First-principles data

CuZn2InSe4 in I-42m, temperature: 600, bands: hse06, doping: 21 | Boltzmann transport at a constant relaxation time (r²SCAN's bands fitted to HSE06's, with spin-orbit coupling) | n-type PF_max (600 K, τ = 10 fs): 3.7 μW/(cm K²) | n-type PF_max (best axis, 600 K, τ = 10 fs): 3.8 μW/(cm K²) | thermoelectric power factor (PF) anisotropy ratio, best/worst axis, with electron doping optimized for the best axis (T = 600 K): 1.1 | p-type Seebeck coefficient S (CRTA, p = 10²¹ cm⁻³, T = 600 K): 110 μV/K | inertial (conductivity) effective mass at 10²¹ holes/cm³ and 600 K: 0.96 mₑ | hole complexity factor at 600 K and p = 10²¹ cm⁻³: 3.1
hexagonal GdInO3 | r²SCAN | theoretical Kane energy EP of the lowest direct interband transition: 0.00 eV
chalcopyrite AlCuTe2, temperature: 300 | r²SCAN | c-axis κ_lat at room temperature from first-principles Boltzmann transport (r²SCAN): 9.74 W m⁻¹ K⁻¹ [expt.: thermal conductivity 0.0325 W/(cm K) (chalcopyrite)]
InOSc3 in Pm-3m, no. 221 | r²SCAN, for the best-conducting or the mean polarisation | photon energy at which the interband ε2 reaches 1 for the best-conducting or the mean polarization: 0.43 eV
NaMnCl4 in C2/c | HSE | theoretical direct gap Eg^dir: 2.71 eV
Sc6Ni2N in P21/c | r²SCAN | atomic volume: 18.0 Å³ per atom
B4MnVW2 in Imm2, no. 44 | r²SCAN | atomic volume: 9.6 Å³ per atom
GaGe3Ni4 in Pmc21, no. 26 | r²SCAN | √⟨v_F²⟩: 4.93 10⁵ m/s | unscreened plasma frequency along a: 6.01 eV | plasma frequency along the b axis: 2.85 eV | Drude plasma frequency for E ∥ c: 3.91 eV
Cr2MnO8 in P-3, no. 147 | r²SCAN+U | density ρ: 3.21 g/cm^3 | energy relative to competing phases: 61 meV/atom
Ga4GeSb2Te in I-42m, no. 121 | HSE06 with spin-orbit coupling | theoretical E_gap: 0.68 eV
BiPd2Te3 in P-3m1, no. 164 | r²SCAN+rVV10 | formation energy from the elements: -0.33 eV/atom
cubic BAs in F-43m | r²SCAN+U+rVV10 | bulk elastic modulus: 143 GPa [expt.: bulk modulus 148 GPa (cubic)]
BiSbSe2Te in R3m, no. 160 | Boltzmann equation in r²SCAN+rVV10 | fractional contribution of intermode tunnelling to κph at room temperature from the phonon Boltzmann equation in r2SCAN: 9.24 % | κL anisotropy (max/min) at room temperature from the r²SCAN phonon BTE: 2.96 | 300 K lattice thermal conductivity (LTC) in the lowest-κ direction from r2SCAN Boltzmann transport calculations: 0.73 W m⁻¹ K⁻¹ | average relative linewidth ⟨Γ/ω⟩ at room temperature from the r2SCAN phonon Boltzmann equation: 3.59 % | lattice thermal conductivity (κxx + κyy + κzz)/3 at room temperature (r2SCAN, BTE): 1.68 W m⁻¹ K⁻¹
GeNa2Se3 in P21/c, no. 14 | r²SCAN | a-axis lattice thermal conductivity at room temperature (r2SCAN, phonon BTE): 0.62 W m⁻¹ K⁻¹ | lattice contribution to the thermal conductivity along b at room temperature (Boltzmann transport, r2SCAN meta-GGA): 0.48 W m⁻¹ K⁻¹ | c-axis κ_lat at room temperature from first-principles Boltzmann transport (r²SCAN): 0.71 W m⁻¹ K⁻¹ | mean free path above which phonons carry half of the heat at room temperature (Boltzmann transport, r²SCAN): 12.3 nm | isotope-pure κph at room temperature, averaged over directions (BTE, r2SCAN): 0.61 W m⁻¹ K⁻¹ | four-phonon contribution to the total scattering rate of heat-carrying phonons at room temperature (BTE, r2SCAN): 17.2 %
BaGa2GeS6 in P1, no. 1 | an optimally tuned hybrid (PBE-based, with a spin-orbit correction) | min. direct gap minus Eg (optimally tuned hybrid DFT): 0.08 eV
O7Si2V2 in Fd-3m, no. 227 | HSE | atomic volume: 8.6 Å³ per atom
Cu2GeS3TeZn in P1, no. 1, temperature: 300 | Boltzmann equation in r²SCAN | lattice thermal conductivity (κxx + κyy + κzz)/3 at room temperature (r2SCAN, BTE): 6.25 W m⁻¹ K⁻¹ | 300 K lattice thermal conductivity (LTC) in the lowest-κ direction from r2SCAN Boltzmann transport calculations: 5.90 W m⁻¹ K⁻¹ | κL anisotropy (max/min) at room temperature from the r²SCAN phonon BTE: 1.09 | average relative linewidth ⟨Γ/ω⟩ at room temperature from the r2SCAN phonon Boltzmann equation: 2.77 % | fractional contribution of intermode tunnelling to κph at room temperature from the phonon Boltzmann equation in r2SCAN: 1.74 %
GeO3Sn in R-3, no. 148 | derived from AMSET without the carriers' screening of phonons (r²SCAN's bands fitted to HSE06's, with spin-orbit coupling), and from the phonons' Boltzmann equation (r²SCAN+rVV10) | figure of merit zT at 900 K and optimal electron doping, with κl scaled from its 300 K value: 0.1
AgAuK2(001) slab in Cmcm, no. 63 | r²SCAN | surface energy: 0.31 J m-2
CoHg2La6(010) slab in Amm2, no. 38, non-spin-polarized | r²SCAN | surface energy: 0.83 J m-2
HfZr2N in C2221, spin-orbit: if heavy | the bands' velocities (r²SCAN, with PBEsol's spin-orbit correction) | unscreened plasma frequency (r2SCAN, spin-orbit corrected where applicable): 2.10 eV
InS3Si in P-31m, no. 162, temperature: 300 | Boltzmann equation in PET-MAD, on a structure that the potential relaxed and DFT didn't | MLIP-BTE fraction of phonon thermal conductivity arising from intermode tunneling at room temperature: 3.24 % | proportion of heat-carrying phonon scattering due to 4-phonon interactions at room temperature (Peierls-Boltzmann equation, machine-learning force field): 4.4 % | κ-weighted median phonon MFP (MLIP, BTE, 300 K): 91.2 nm | lattice thermal conductivity κa at room temperature (Boltzmann transport, ML potential): 6.74 W m⁻¹ K⁻¹ | lattice contribution to the thermal conductivity along b at room temperature (Boltzmann transport, ML interatomic potential): 6.74 W m⁻¹ K⁻¹ | κL,c(300 K) from MLIP + phonon BTE: 1.74 W m⁻¹ K⁻¹
Sc2Pd3Si2 in Pbam | r²SCAN | density ρ: 6.85 g/cm^3 | energy relative to competing phases: -3 meV/atom | E_coh per atom: 5.22 eV/atom | Fermi-level density of states: 0.30 per eV per atom
Mg8Au6Al in R-3, (2-1-16) surface | r²SCAN | surface energy: 0.99 J m-2
SbO(PO4) in C2/c | HSE | atomic volume: 12.5 Å³ per atom [expt.: volume 12.35 Å³/atom (diffraction)]
ordered CdTe0.75Se0.25 in Pmm2, no. 25 | HSEsol | atomic volume: 32.4 Å³ per atom
Gd3InO6 in R-3, no. 148 | r²SCAN | r2SCAN full-QHA average linear CTE at room temperature: 6.5 ppm/K | percentage of the positive CTE contribution offset by negative-Grüneisen modes at room temperature (r2SCAN): 3 %
BaO6Ta2 in Pbam, no. 55 | r²SCANh, of the electrons alone, at long wavelengths | birefringence: 0.162 | optical refractive index: 2.074
MgHg3S4 in P-43m | perturbation theory (r²SCAN) | high-frequency dielectric constant used as input to AMSET: 7.2
HgSb2 in I4122 | r²SCAN+rVV10, for the best-conducting or the mean polarisation (remark: above a zero of ε1 at 0.22 eV that is too damped to count) | lowest plasmon energy (best-conducting or mean polarization): 13.30 eV
NTaTi3(100) slab in Pm, no. 6 | r²SCAN | surface energy: 2.48 J m-2
Ba4Hf3O10 in I4/mmm, no. 139 | r²SCAN+rVV10 | magnetic moment: 0.00 Bohr magnetons per atom